First-principles data

| Crystal | Space group | System | Theory | Volume per atom [A^3/atom] | measured |
|---|---|---|---|---|---|
| WMoSn | I4/mmm | -0.5% biaxial strain in the (001) plane | HSE12s | 18 | - |
| VPt2Al | Fm-3m, no. 225 | - | r2SCAN | 15 | - |
| Cs3RbAu2P2 | Pm, no. 6 | -1.5% (001) biaxial strain | PBEsol | 32 | - |
| AuInSe2 | C2, no. 5 | - | PBEsol | 26 | - |
| sodium hexafluorotantalate | Fm-3m, no. 225 | - | HSE06 | 19 | - |
| Mg3ZnSe2Te2 | Amm2 | - | HISS | 29 | - |
| BaY3Al8 | P3m1, no. 156 | - | OFR2 | 21 | - |
| HfPt2O6 | P-31m | - | SCAN | 11 | - |
| ZrMoN | P4/nmm, no. 129 | at a pressure of 8 GPa | optB88-vdW | 13 | - |
| barium orthogermanate | I4/mmm, no. 139 | - | LDA | 14 | - |
| MgCdHg3S5 | R3m, no. 160 | -4.5% (10-10) biaxial strain | BEEF-vdW | 25 | - |
| BaGa2Se2Te2 | Cccm, no. 66 | - | PBEsol | 31 | - |
| CsBH4 | F-43m | - | SevenNet-0+D3(BJ) (machine-learned potential) | 16 | - |
| CsY2TlTe4 | P-6m2, no. 187 | - | LDA | 34 | - |
| NiWF6 | R-3, no. 148 | - | r2SCAN+rVV10 | 12 | - |
| ordered Zr0.5Ti0.5S3 | Pm, no. 6 | - | r2SCAN+D3(BJ) | 20 | - |
| Hf3Zr3As3P2N | Cm, no. 8 | - | PET-OMAD-S (machine-learned potential) | 18 | - |
| SrIrRhO6 | P312, no. 149 | - | r2SCAN | 14 | - |
| BeCdSeTe | Cc, no. 9 | - | TM | 24 | - |
| ordered Cd0.5Hg0.5Se | P4/mmm, no. 123 | - | WC | 23 | - |
| silica | P2_1/c, no. 14 | - | HSE06 | 15 | SiO2 (P3221): volume = 13.03 Å³/atom (diffraction) |
| LaLu2Cu | P4mm, no. 99 | - | PBEsol | 25 | - |
| YPtAl | P-62m | - | HSE06 | 20 | - |
| VNb2W3 | P4/mmm | - | r2SCAN+SOC | 16 | - |